Calculated properties

[HSEsol] Pb4CuSe4Br (space group #156): volume = 27 Å³/atom
[PBEsol] Ba4SrRh2Pd2Ge4H5F (space group #44): volume = 20 Å³/atom
[r²SCAN+rVV10] defect chalcopyrite HgGa2S4: volume = 22 Å³/atom; vs observed: volume = 22.21 Å³/atom (diffraction)
[HSE06] LuZnAlC2 (space group #156): volume = 12 Å³/atom
[r²SCAN+D4] Bi2Ge4Se7 (space group #166): volume = 26 Å³/atom
[r2SCAN] Li4Ti4Ni5Ge5 (space group #82): volume = 13 Å³/atom
[r²SCAN+rVV10] Be2SiS4 (space group #82): volume = 17 Å³/atom
[r2SCAN] Hf2Nb2C3 (space group #12): volume = 13 Å³/atom
[r2SCAN] MnPd7 (space group #187): volume = 15 Å³/atom
[r2SCAN] LaHfTaO6 (space group #33): volume = 13 Å³/atom
[r2SCAN] Ti7Fe17Si8 (space group #225): volume = 11 Å³/atom
[PBEsol] Au4Al3 (space group #229): volume = 17 Å³/atom
[r2SCAN] Ir7Al (space group #225): volume = 14 Å³/atom
[r²SCAN+D4] Hf2Zr2C3Cl2 (space group #164): volume = 16 Å³/atom
[r2SCAN] BaCrTeO6 (space group #5): volume = 15 Å³/atom
[r2SCAN] Ag2BeGeTe4 (space group I-4): volume = 29 Å³/atom
[r2SCAN] SiAsS (space group #62): volume = 23 Å³/atom
[HSE06+D3] Ga2GeTe (space group #122): volume = 26 Å³/atom
[r²SCANh] Ga4Al6BiSb7As2 (space group P1): volume = 28 Å³/atom
[r2SCAN] Mg5Hf7Zr2N14 (space group #12): volume = 11 Å³/atom
[r2SCAN] CaZn2Ge2 (space group C2/m): volume = 19 Å³/atom; vs observed: CaZn2Ge2 (I4/mmm): volume = 19.23 Å³/atom (diffraction)
[r2SCAN] Co3AlO6 (space group #141): volume = 9 Å³/atom
[r2SCAN] Ga2Al3SeI9 (space group #1): volume = 44 Å³/atom
[r2SCAN] Ti2Ni2GeSi (space group P-4m2): volume = 14 Å³/atom
[r²SCAN+rVV10] HgZnGeS4 (space group #82): volume = 23 Å³/atom
[r²SCAN+rVV10] CsAu (space group Fm-3m): volume = 45 Å³/atom; vs observed: CsAu (Pm-3m): volume = 38.60 Å³/atom (293 K, diffraction)
[r2SCAN] ZnBeTe2 (space group #122): volume = 25 Å³/atom
[r2SCAN] Li2Zr3N4 (space group #166): volume = 11 Å³/atom
[r2SCAN] Sc4NiIr2 (space group #166): volume = 18 Å³/atom
[r2SCAN] MgHf2N3 (space group #62): volume = 11 Å³/atom
[r2SCAN] Bi2FeCrO6 (space group P21): volume = 12 Å³/atom
[r2SCAN] Ba4Zn4Sn19 (space group #217): volume = 31 Å³/atom